Cs2MoOBr5 [I4mm], +3% biaxial (001) strain at constant perpendicular cell length by PBEsol → magnetization M 0.11 μB per atom
In4GaAsSb4 [Imm2], +2.4% biaxial strain in the (001) plane, other dimensions held by PBEsol (remark: without LO-TO splitting) → maximum zone-center phonon frequency (no LO-TO splitting) 193 1/cm
Ti3Ni2Au3 [P-62m] by MACE-MPA-0 (machine-learned potential) (remark: without LO-TO splitting) → maximum zone-center phonon frequency (no LO-TO splitting) 212 1/cm
Mg3SSe2 [Immm], +1% isotropic strain within the (001) plane by r2SCAN → largest Se–ligand distance in the first coordination shell 2.757 angstrom, ε_zz (z normal to the (001) plane) -0.513 %
barium monotelluride [Pm-3m], under an applied pressure of 3 GPa by HSE06 → volume 35.0 Å³ per atom; vs observed: BaTe (Fm-3m) at ambient pressure: volume = 42.62 Å³/atom (diffraction)
TiPtPd2 [P4/mmm] by PBEsol → Debye temperature Θ_D from the average sound velocity 402.1 K
RbClF [I4/mmm] by HSE06 (remark: without LO-TO splitting) → maximum zone-center phonon frequency (no LO-TO splitting) 482 1/cm
Zr3Rh2In3 [P-62m] by HSE06 → DOS within ~0.2 eV of E_F 0.335 states/eV per atom
Hf3CN2 [P-3m1] by LDA → heat of formation -1.86 eV per atom
TiNbWAl [I-4m2] by r2SCAN → DOS within ~0.4 eV of E_F 0.566 states/eV per atom
Sb2S2Te [R-3m] by optB86b-vdW → m_e* 0.14 m_0
Sc2Al2AsS3 [Imm2] by r2SCAN+rVV10 → volume 18.1 Å³ per atom